Calculated properties

When fluorite-type lead(IV) oxide is calculated with SevenNet-l3i5 (machine-learned potential), the energy relative to the Pnnm structure is 95.04 meV/atom.
We ran optB88-vdW on ordered Al0.5Ga0.5P0.25As0.75 (Pmm2) and found that its volume is 23.4 Å³/atom.
We ran DFT-PBEsol on BaCaCdSe3 (Cmcm) (on the lattice of BaCaCdS3) and found that its lowest optical phonon at the zone centre (negative if imaginary) is 36.22 cm⁻¹, its mean electronic relative permittivity is 6.948 and its long-wavelength refractive index (mean over directions) is 2.636.
When IrRu (Pmmn) is calculated with AM05, the volume is 13.6 Å³/atom.
We ran DFT-r2SCAN on ordered Sc0.5In0.5N (P2/m) and found that its bulk modulus is 198 GPa.
We ran DFT-PBEsol on ordered AlP0.5As0.5 (P-4m2) (at 4 GPa) (remark: without LO-TO splitting) and found that its highest zone-center phonon is 441 cm-1.
When Au5Se (P-62m) is calculated with DFT-PBEsol, the bulk modulus is 150 GPa.
We ran DFT-r2SCAN on Ag2ScGaSSe3 (P1) and found that its longest distance from Ag to its first shell of neighbours is 2.704 Å.
When anticotunnite lithia is calculated with DFT (LDA) (remark: doubtful: it includes the strain energy of another functional's geometry), the formation energy is -2.05 eV/atom. In experiments on Li2O (Fm-3m), the formation enthalpy is -598 kJ/mol (298 K, Kubaschewski thermochemical tables).
We ran DFT-PBEsol on Ta5ZrCN2 (P3m1) and found that its bulk modulus is 263 GPa.
We ran r2SCAN+rVV10 on La2NiPtSi2 (Pc) and found that its calculated band gap is 0.00 eV.
We ran DFT-r2SCAN on Nb2TiMo (C2/m) and found that its density of states within about 0.2 eV of the Fermi level is 1.220 states/eV per atom, its mean Fermi velocity is 4.519 10⁵ m/s, its Drude plasma energy (mean over directions) is 7.056 eV and its resistivity times mean free path, ρλ (mean over directions) is 5.435 10⁻¹⁶ Ω m².